At the rVV10 level, C4H10F4GeS2 in P21/c (at 4.5 GPa) (remark: doubtful: two programs disagree under rVV10) shows an effective mass of electrons of 3.51 m0. At the r²SCAN level, MoGe₂ in P6₂22 shows a V/N of 15.0 Å^3/atom. When MoGe2 (Pnma) is measured, the volume is 15.65 Å³/atom (diffraction). At the DSH level, PbCd₄Te₅ in Imm2 shows a calculated smallest direct gap of 2.347 eV. According to r²SCAN, CoAuCu4Sn6 in P-3m1 (at 5 GPa) has a volumetric change of -4.525 %. At the PET-OMAD-S+D3(BJ) (machine-learned potential) level, SrAg₂SnS₄ in I222 (-2.4% uniaxial strain along [010]) shows a V/N of 21.7 Å^3/atom. According to SCAN, NiRhAl₂ in Fm3̄m has a V/N of 12.4 Å^3/atom. According to GGA-PBEsol, Tl₂AlF₆ in C2/m has a K_0 of 46 GPa. According to MACE-MPA-0 (machine-learned potential), Mn₂AuSnS₄ in I4̄2m (remark: without LO-TO splitting) has a highest optical phonon frequency at Γ of 262 cm^-1.